Simulation summary

Crystal & Symmetry & Case & Functional & Remark & Result & lab value \\
\hline
SrSc$_2$NbO$_6$ & R32 & using the SrSc$_2$TiO$_6$ cell parameters & PBE & - & electronic density of states near the Fermi level (within about 0.2 eV) 0.571 states/eV per atom & - \\
Al2Ga2PSb3 & Amm2 & - & PBEsol & - & mean atomic volume 26.6 Å³ per atom & - \\
monoclinic disodium carbonate & - & - & HSE06@PBE & - & theoretical VBM–CBM gap 6.00 eV & - \\
MgSnAs$_2$ & P3m1 & - & r²SCAN & - & formation energy per atom -0.35 eV/atom & - \\
trilithium niobate & Pnma & - & HSE06 & - & theoretical minimum direct energy gap 6.818 eV & - \\
LuSi2NbO8 & I-4m2 & -1.5% biaxial strain in the (001) plane & SevenNet-l3i5+D3(BJ) (machine-learned potential) & - & mean atomic volume 10.7 Å³ per atom & - \\
YbScSi$_2$ & Amm2 & (100) in-plane biaxial strain of -0.75% & PBE & - & cell parameter a 3.760 Å; length of lattice vector b 4.182 Å; unit-cell parameter c 10.31 Å; ρ$_{calc}$ 5.617 g/cm³; mean nearest-neighbour distance 2.648 Å; smallest first-neighbour distance of silicon 2.425 Å & - \\
NiAs-type chromium(II) telluride & - & +1% [11$\bar{2}$0] uniaxial strain & r²SCAN & - & mean atomic volume 23.8 Å³ per atom & unstrained CrTe (P63/mmc): volume = 21.31 Å³/atom (diffraction) \\
B3 aluminium arsenide & - & (110) in-plane biaxial strain of -0.8% & RPBE & doubtful: the result may have an error that comes from the set-up or the analysis & electron band mass 0.35 m_0 & unstrained AlAs (zincblende, F-43m): electron mass = 0.35 m_e (300 K) \\
Ti$_2$Sn$_2$SSe$_7$ & - & freestanding sheet & PBEsol & - & work function φ 5.77 eV & - \\
In3Ag5O4 & Cm & at 10 GPa & PBEsol & - & theoretical VBM–CBM gap 0.00 eV & - \\
Li$_2$Ni$_3$Si & P4$_3$32 & - & PBE & - & formation energy per atom -0.34 eV/atom & - \\
NbWCSi & P4/mmm & - & MACE-MPA-0 (machine-learned potential) & - & elastic constant C$_{44}$ 36.64 GPa; Poisson's ratio from the Hill-averaged bulk and shear moduli 0.306; longitudinal wave velocity of the polycrystalline aggregate 5.434 km/s; polycrystalline transverse sound velocity 2.874 km/s; θ$_D$ from elastic constants 402.4 K & - \\
bcc elemental iron & - & - & PBEsol & - & electronic density of states near the Fermi level (within about 0.2 eV) 0.951 states/eV per atom; mean magnitude of the group velocity on the Fermi surface 4.143 10⁵ m/s; spin polarisation of the electronic states near the Fermi level 44.93 %; isotropic shear modulus μ (Hill approximation) 102.7 GPa; Hill Young's modulus E$_H$ 267.5 GPa; elastic constant C$_{11}$ 328.6 GPa & shear modulus = 81 GPa (bcc), Young's modulus = 210 GPa (99% Fe), C11 = 231.4 GPa (bcc, single crystal, 298 K) \\
InGa$_2$N$_3$ & Cm & (100) in-plane biaxial strain of +2% & GFN1-xTB (tight binding) & - & mean atomic volume 14.6 Å³ per atom & - \\
PtHgO$_2$ & P2$_1$/c & - & SevenNet-0 (machine-learned potential) & doubtful: it relaxed to a cell whose proportions differ from the given one's by over 8% & bulk elastic modulus 72 GPa & - \\
Sn$_2$CGe & P$\bar{4}$m2 & at a pressure of 6 GPa & r²SCAN & - & minimum optical phonon frequency ω$_{min}$ at the Γ point (imaginary modes negative) 70.88 1/cm & - \\
ScF3 & Pm-3m & - & PBEsol & doubtful & electron band mass 1.55 m_0 & - \\
Ga$_3$B$_5$N$_6$P$_2$ & P3m1 & - & rVV10 & doubtful: the gap is so narrow that the bands may be crossed or inverted & theoretical minimum direct energy gap 0.142 eV & - \\
TaO2Br & P4/mmm & - & PBE0@PBE & - & theoretical minimum direct energy gap 4.194 eV & - \\
VS2 & - & sheet, on the lattice of MoS2 & PBE & - & work function φ 5.90 eV & - \\
VWS3Se & P3m1, trigonal & - & PBE+D3(BJ) & - & mean atomic volume 17.6 Å³ per atom & - \\
In$_2$PSb & P3m1 & uniaxial strain ∥ [0001]: +1.5%, transverse dimensions constant & SevenNet-l3i5 (machine-learned potential) & without LO-TO splitting & highest optical phonon frequency at Γ 296 1/cm & - \\
vanadia & I4/mmm & - & PBEsol & - & electronic density of states near the Fermi level (within about 0.2 eV) 0.295 states/eV per atom & - \\
zirconium oxide & P3$_1$21 & - & PBEsol & - & minimum optical phonon frequency ω$_{min}$ at the Γ point (imaginary modes negative) 24.85 1/cm; ⟨ε$_∞$⟩ 2.857; long-wavelength refractive index n$_∞$ averaged over polarisation directions 1.690; refractive index difference n$_e$ − n$_o$ 0.024 & ZrO2 (baddeleyite, P21/c): size of the birefringence = 0.07 (greatest minus least index); ZrO2 (phase not stated): electronic permittivity = 4.8 (from refractive index squared), refractive index = 2.2 (average index) \\
Ir$_2$PtNiSi$_4$ & Pm & (001) in-plane biaxial strain of -2% & PET-OMat-S (machine-learned potential) & - & mean atomic volume 14.0 Å³ per atom & - \\
PbSnAs$_2$ & R3m & (0001) in-plane biaxial strain of -0.8% & SevenNet-l3i5+D3(BJ) (machine-learned potential) & - & mean atomic volume 33.0 Å³ per atom & - \\
Sr$_3$Hf$_2$TaO$_9$ & P4/mmm & - & PBEsol & - & mean atomic volume 13.5 Å³ per atom & - \\
beta-divanadium hydride & C2/m & (001) in-plane biaxial strain of +1% & PBEsol & - & first-shell V bond distance (max.) 1.775 Å; out-of-plane strain normal to (001) -1.013 % & - \\
tin ditelluride & - & freestanding sheet & r²SCAN & - & E$_{vac}$ − E$_{VBM}$ 5.41 eV & - \\
iron(III) phosphate-II & - & - & PBEsol & doubtful: the average over energy may be far from the value at the Fermi level itself, and can even change the other way & electronic density of states near the Fermi level (within about 0.4 eV) 0.253 states/eV per atom; spin polarisation of the electronic states near the Fermi level -16.33 % & - \\
Pt2Co2SiSn3 & Pm & - & PBEsol & - & ρ$_{calc}$ 10.90 g/cm³; mean nearest-neighbour distance 2.490 Å; cell parameter a 5.312 Å; length of lattice vector b 3.844 Å; unit-cell parameter c 6.658 Å; β (conventional cell) 90.02 degrees & - \\